Simulation summary

Q: What does r²SCAN give for the (001) surface plane of CrBr$_{2}$ in No. 136 (7.5 Å film)?
A: The γ$_{surf}$ is 0.6 J m-2.

Task: estimate the PBEsol+DMFT result for Al$_{2}$NiCoIr$_{2}$Hf$_{2}$ in No. 115.
Answer: largest lasting magnetic moment of any d shell in the paramagnetic regime 0.699 Bohr magnetons, max. instantaneous d moment 1.515 Bohr magnetons and quasi-particle mass in units of the bare band mass 1.772

Q: What does PBEsol give for the (11$\bar{2}$0) surface plane of MoWTa$_{2}$P$_{4}$ in No. 187 (8.1 Å film)?
A: The γ$_{surf}$ is 2.7 J m-2.

Q: What does HSE06 give for a (100) surface slab of MoW$_{2}$Ta$_{3}$ (about 8 Å thick (on the ordered crystal's own axes), with Nb for the outermost W)?
A: The DOS within ~0.2 eV of E$_{F}$ is 0.740 states/eV per atom.

Task: estimate the HSE06 result for the (101) surface of Rb2TeBr6 in I4/m (6.2 Å film).
Answer: calculated bandgap 3.1 eV
When bulk Rb2TeBr6 (Fm-3m) is measured, the optical gap is 2.07 eV (powder, UV-visible absorption edge).

Q: What does HSE06 give for the (110) surface plane of BiCdS$_{2}$Cl in No. 12 (11.3 Å film)?
A: The electron affinity χ is 3.7 eV.

Q: What does AM05 give for a neutral P-on-In antisite defect (site 1 of 3) in ordered In$_{0.875}$Al$_{0.125}$P in No. 42 (32-atom cell, from the pure elements) (remark: doubtful: it includes the strain energy of another functional's geometry)?
A: The formation energy is 2.2 eV.

Q: What does PBEsol give for AuCsSe$_{3}$ in No. 15?
A: The volume is 30 Å³/atom.
When AuCsSe3 (C2/c) is measured, the volume is 31.67 Å³/atom (diffraction).